Crystal & Symmetry & Case & Theory & Remark & Result & expt. \\
\hline
Cs3Pt2Hg7 & I4/mmm & - & r²SCAN+rVV10 & - & net magnetization 0.00 μB per atom & - \\
Ca3C3Cl2 & Cmcm & (130) surface & the study of adsorption in HSE06+D4 (starting from r²SCAN's structures) & at this coverage & H adsorption energy (HSE06+D4) 0.38 eV & - \\
Al₂BiNdO₆ & Imm2, #44 & - & DFT-HSE06 & 4f levels left out & theoretical band-gap energy 4.26 eV & - \\
Ni₂O₅P & I4₁/amd, #141 & - & DFT-r2SCAN & - & crystal density 4.61 g/cm^3; energy above the lowest-energy combination of other phases -5 meV per atom; energy of cohesion 5.07 eV atom⁻¹; electronic density of states at the Fermi level N(E_F) 0.09 per eV per atom & - \\
AsPd₈Sn₂(102) & P4/mmm, #123 & - & DFT-r2SCAN & - & surface energy γ 1.34 J/m^2 & - \\
Bi₄GeTe₇ & P-3m1, #164 & - & HSE06+D3 & - & theoretical band-gap energy 0.73 eV & band gap 0.22 eV (0 K, intrinsic conductivity against temperature) \\
Hf₃O₃₂Sr₂₄V & P4/mmm, #123 & - & HSEsol & - & crystal density 5.32 g/cm^3; energy above the lowest-energy combination of other phases 35 meV per atom & - \\
Bi₂CoFeO₆ & P4mm, #99 & - & DFT-r2SCAN & - & net magnetization 0.00 μB per atom & - \\